Calculated properties

Calculations on Ta3Te2 (space group I4/mmm) with rev-vdW-DF2 yield a formation energy of -0.23 eV/atom.
With r2SCAN meta-GGA, we obtain for a Sr6MgSn(BO3)6(3-2-12) slab (space group R-3) a surface energy of 0.86 J/m2.
Calculations on calcite-type AlBO3 (space group R-3c) with r²SCAN+rVV10 yield a formation energy of -3.01 eV/atom.
Calculations on CaSn(BO3)2 (space group R-3) with r2SCAN meta-GGA yield a lattice thermal conductivity along a at 300 K by the Boltzmann equation in r2SCAN of 12.91 W/(m K), a lattice thermal conductivity along b at 300 K by the Boltzmann equation in r2SCAN of 12.91 W/(m K), a lattice thermal conductivity along c at 300 K by the Boltzmann equation in r2SCAN of 7.66 W/(m K), a free path beyond which half of the heat is carried at 300 K by the Boltzmann equation in r2SCAN of 53.9 nm, a mean lattice thermal conductivity with one isotope of each element at 300 K by the Boltzmann equation in r2SCAN of 11.47 W/(m K) and a share of the heat-carrying phonons' scattering that is by four-phonon collisions at 300 K by the Boltzmann equation in r2SCAN of 4.1 %.
Calculations on gamma-CsPbI3 (space group Pnma) with r²SCAN+rVV10 yield a density of 5.13 g/cm³, an energy above competing phases of 26 meV/atom and a cohesive energy of 2.82 eV/atom.
Measurements on LiGaTe2 (I-42d) find a highest zone-centre phonon of 340 cm⁻¹ (Raman and infrared spectra). With r²SCAN+rVV10, harmonic, we obtain for chalcopyrite LiGaTe2 (space group I-42d) a lowest phonon among the waves that double the cell (negative if imaginary) by r2SCAN of 31 cm⁻¹, a highest phonon at Γ without the LO shift by r2SCAN of 324 cm⁻¹, a lowest optical phonon at Γ (negative if imaginary) by r2SCAN of 49 cm⁻¹, a mean phonon frequency by r2SCAN of 168 cm⁻¹, a zero-point energy by r2SCAN of 31.3 meV per atom and a ratio of the lowest phonon gap's upper edge to its lower (1 if there is no gap) by r2SCAN of 1.13.
Calculations on ScHf3 (space group Cmcm) (spin-orbit: if heavy) with Ziman's formula (on r²SCAN's electron-phonon coupling, with PBEsol's spin-orbit correction) yield a rise of the phonon-limited resistivity with temperature at 300 K in r2SCAN, with any correction for spin-orbit coupling of 0.353 % per K.
Calculations on Sc4S3 (space group Cmmm) with r2SCAN meta-GGA yield a density of 3.42 g/cm³, an energy above competing phases of 10 meV/atom, a cohesive energy of 5.36 eV/atom and a states at Fermi level of 0.47 per eV per atom.